Computed values

Calculations on CdGeBr4 [C2/m] with r2SCAN+rVV10 yield a lowest optical phonon at the zone centre (negative if imaginary) of 24.85 cm⁻¹.
Calculations on PuAsTe [P4/nmm, #129] with DFT-HSE06 yield a density of states within about 0.2 eV of the Fermi level of 0.259 states/eV per atom, a spin polarisation near the Fermi level of 7.25 % and a largest spin moment on one atom of 4.756 μB.
Calculations on ordered AlP₀.₆As₀.₄ [C2, #5] with r2SCAN+D3(BJ) yield a hole mass (harmonic mean over directions) of 0.329 m_e.
With DFT-r2SCAN, we obtain for orthorhombic PdSn (+0.75% uniaxial strain along [100]) a volume of 19.5 Å³/atom. Measurements on unstrained PdSn (Pnma) find a volume of 18.74 Å³/atom (diffraction).
With MACE-MPA-0 (machine-learned potential), we obtain for RbCdSbCl₆ [P312, #149] (-1.2% biaxial strain in the (0001) plane) an energy relative to the unstrained cell of 0.874 meV/atom and a mean in-plane stress, positive in tension of -0.331 GPa.
With DFT-HSE06, we obtain for Ca₃Hg₂As₄ [C2/m, #12] (on the lattice of Ca3Zn2As4) a density of states within about 0.2 eV of the Fermi level of 0.074 states/eV per atom.
Calculations on CuAg₃Cd₂Ge₂S₂Te₆ [P1, #1] (at 4 GPa) with DFT-HSE06 yield a volume of 26.8 Å³/atom.
With DFT-PBEsol, we obtain for Mg₂VO₃ [Immm, #71] (+2% uniaxial strain along [010], other dimensions held) a magnetic moment of 0.00 μB/atom.
With DFT-PBEsol, we obtain for WCo₃Si₅ [I4̄m2, #119] (+1.6% biaxial strain in the (001) plane, other dimensions held) a density of states within about 0.2 eV of the Fermi level of 0.286 states/eV per atom, an energy relative to the unstrained cell of 9.323 meV/atom and a mean in-plane stress, positive in tension of 6.897 GPa.
Calculations on Y₆AsP₄Bi [C2/m, #12] (+0.8% uniaxial strain along [001]) with MACE-MPA-0 (machine-learned potential) yield an energy relative to the unstrained cell of 0.553 meV/atom and a uniaxial stress, positive in tension of 0.905 GPa.
Calculations on Pb₃HgTe₄ [P4/mmm, #123] (at 4 GPa) with DFT-PBEsol (remark: doubtful: the average over energy may be far from the value at the Fermi level itself, and can even change the other way) yield a density of states within about 0.2 eV of the Fermi level of 0.321 states/eV per atom.
With HSE06+D3, we obtain for CH3F2NOS [P-1] (+1% biaxial strain in the (100) plane) a lattice constant a of 5.103 Å, a lattice constant b of 6.303 Å, a lattice constant c of 7.080 Å, a density of 1.828 g/cm³, a mean distance to the nearest neighbour of 1.302 Å and a shortest distance from N to its first shell of neighbours of 1.447 Å. Experimentally, CH3F2NOS (P-1) has a = 5.22, b = 6.383, c = 7.041 Å (single crystal, 140 K, single-crystal X-ray diffraction, on the paper's own axes).